DFT results

Ge2TeSe4S2 in C2 (-1% uniaxial strain along [010]) was studied in rVV10, where its DOS within ~0.2 eV of EF equals 0.196 states/eV per atom, its strain energy equals 0.487 meV per atom and its uniaxial stress (tension positive) equals -0.632 GPa.
Within GGA-PBEsol, HfNbZn2 in Fm-3m is found to have a DOS within ~0.2 eV of EF of 1.045 states/eV per atom, an average vF of 2.469 10⁵ m/s, an isotropically averaged Drude plasma energy of 3.695 eV and a directionally averaged resistivity–mean free path product of 10.58 10⁻¹⁶ Ω m².
Within PET-MAD-S 1.6+D3(BJ) (machine-learned potential), thortveitite-type Sc2Si2O7 (pressurized to 12 GPa) is found to have an atomic volume of 11 Å³ per atom. Measurements on Sc2Si2O7 (C2/m) at ambient pressure find a volume of 11.47 Å³/atom (diffraction).
Within HSE, rhombohedral BeCd4S4Se in R3m, no. 160 is found to have a lowest ω_opt(Γ) (< 0 if imaginary) of 28.18 cm⁻¹.
scheelite-type MoCaO4 in I41/a, no. 88 (biaxial ε∥ = +2%, (110) plane) was studied in r²SCAN, where its static εr equals 11. Experimentally, unstrained MoCaO4 (I41/a) has a static permittivity of 10.79.
orthorhombic ZnSr2O3 in Imm2, no. 44 was studied in GGA-PBEsol, where its atomic volume equals 15 Å³ per atom.
Within HSE06+D3(BJ), monoclinic AlInO3 in C2/m, no. 12 is found to have an incompressibility of 154 GPa.
monoclinic InSc2Y3N6 in C2/m, no. 12 (uniaxially strained by +2.4% along [010]) was studied in HLE17, where its calculated Eg (direct) equals 1.115 eV.
Within rVV10, HgBr2 in P3m1 is found to have a formation energy of -0.7 eV atom⁻¹. As measured, HgBr2 (orthorhombic, Cmc21) has a formation enthalpy of -175.5 kJ/mol (298.15 K).
tetragonal NiV2Si2 in P4/mbm, no. 127 was studied in GGA-PBEsol, where its lowest ω_opt(Γ) (< 0 if imaginary) equals 125.2 cm⁻¹, its basal-plane ρe-ph at 300 K equals 62.15 micro-ohm cm, its phonon-limited electrical resistivity ρc at 300 K equals 60.22 micro-ohm cm, its λe-ph equals 0.414 and its electron mean free path λ (300 K) equals 2.942 nm.
InSbTe3 in R3m (+1.5% shear strain between [1-100] and [0001]) was studied in r2SCAN+D4, where its strain energy equals 0.095 meV per atom and its τ_shear equals 0.064 GPa.
trigonal GaPSiSe in P3m1, no. 156 was studied in PBEsol on HSE06 bands+SOC, where its 300 K electron mobility averaged over x, y and z equals 93.44 cm² V⁻¹ s⁻¹, its 300 K electron mobility parallel to the basal plane equals 120.4 cm² V⁻¹ s⁻¹, its c-axis electron mobility μn (300 K) equals 39.58 cm² V⁻¹ s⁻¹, its direction-averaged hole drift mobility at 300 K equals 158.5 cm² V⁻¹ s⁻¹, its μh,ab (300 K) equals 57.50 cm² V⁻¹ s⁻¹ and its hole mobility parallel to c at T = 300 K equals 360.4 cm² V⁻¹ s⁻¹.
orthorhombic FePt2Ir in Pmmm, no. 47 was studied in r²SCAN (remark: not the ground state; doubtful; without LO-TO splitting), where its highest optical phonon frequency at Γ equals 203 cm⁻¹.
trigonal YAsO2S in P3m1, no. 156 was studied in r2SCAN+rVV10, where its atomic volume equals 16 Å³ per atom.
Within r²SCAN, rhombohedral W3Nb5 in R32, no. 155 is found to have a calculated bandgap of 0.0 eV.
Within SevenNet-l3i5 (machine-learned potential), trigonal ordered Ga0.5In0.5AlO3 in P-3m1, no. 164 is found to have a Voigt–Reuss–Hill shear modulus of 86.11 GPa, an E_Hill of 224.6 GPa, a C11 of 295.0 GPa, a C12 of 165.1 GPa, a C13 of 120.6 GPa and a C33 of 315.9 GPa.
Within r²SCAN, cubic Cu3AsSe4 in P-43m, no. 215 (pressurized to 1 GPa) (remark: without LO-TO splitting) is found to have a highest optical phonon frequency at Γ of 219 cm⁻¹.
tetragonal Cu2CaSiSe4 in I-42m, no. 121 was studied in HSE, where its calculated Eg (direct) equals 2.455 eV, its harmonic mean of the directional hole effective masses equals 0.641 m₀, its Voigt–Reuss–Hill shear modulus equals 14.19 GPa, its E_Hill equals 38.95 GPa, its C11 equals 84.89 GPa and its C12 equals 55.62 GPa.
Within r²SCAN, orthorhombic CuMo3 in Cmmm, no. 65 is found to have a formation energy of 0.2 eV atom⁻¹.
Within MACE-MPA-0 (machine-learned potential), tetragonal BaO2 in I4/mmm, no. 139 is found to have an atomic volume of 17 Å³ per atom. In the lab, BaO2 (I4/mmm) shows a volume of 16.33 Å³/atom (diffraction).
Within GGA-PBEsol, orthorhombic In2O3 in Pbcn, no. 60 (uniaxially strained by +0.75% along [010]) is found to have a strain energy of 0.431 meV per atom and a uniaxial stress (tension positive) of 1.499 GPa.
Within vdW-DF-C09, rhombohedral Mg3Ba3Sb2AsH3 in R3, no. 146 (remark: doubtful) is found to have an average electron effective mass of 0.29 m₀.
IrO2 in P42/mnm (-2.4% biaxial strain in the (110) plane) was studied in r²SCAN, where its DOS within ~0.2 eV of EF equals 0.455 states/eV per atom, its isotropically averaged Drude plasma energy equals 3.945 eV, its directionally averaged resistivity–mean free path product equals 12.02 10⁻¹⁶ Ω m², its strain energy equals 30.11 meV per atom and its avg. in-plane stress (+ = tension) equals -19.77 GPa.
Within HSE, monoclinic WCs2O2S2 in C2/c, no. 15 (biaxial ε∥ = -2.25%, (001) plane) is found to have a calculated bandgap of 3.6 eV.
Within r²SCAN, rhombohedral TiBaS3 in R-3c, no. 167 (remark: doubtful: the gap is so narrow that the bands may be inverted) is found to have a harmonic mean of the directional hole effective masses of 1.097 m₀.
orthorhombic Cs2H2FI3 in Fmm2, no. 42 was studied in DFT-LDA, where its atomic volume equals 35 Å³ per atom.
InGaAl2Sb4 in Pmm2 was studied in B3PW91, where its calculated Eg (direct) equals 1.499 eV.
Within BEEF-vdW, orthorhombic ordered MgInI1.5Br0.5Cl in Fmmm, no. 69 is found to have an average electron effective mass of 0.29 m₀.
Sb2SnSe5 in P1 was studied in SevenNet-l3i5+D3(BJ) (machine-learned potential), where its incompressibility equals 13 GPa.
orthorhombic Sn3AlTa2 in Fmm2, no. 42 was studied in r²SCAN (remark: doubtful: the cell and its end members may not have kept one structure), where its ΔH_mix relative to TaSn2 (I4/mcm) and TaAl2 (I4/mcm) equals 50.87 meV per atom.
Within PET-OMat-S (machine-learned potential), CoNiB2 in Amm2 is found to have a formation energy of -0.3 eV atom⁻¹.
TiSeTe in P-3m1 was studied in rVV10, where its DOS within ~0.2 eV of EF equals 0.512 states/eV per atom.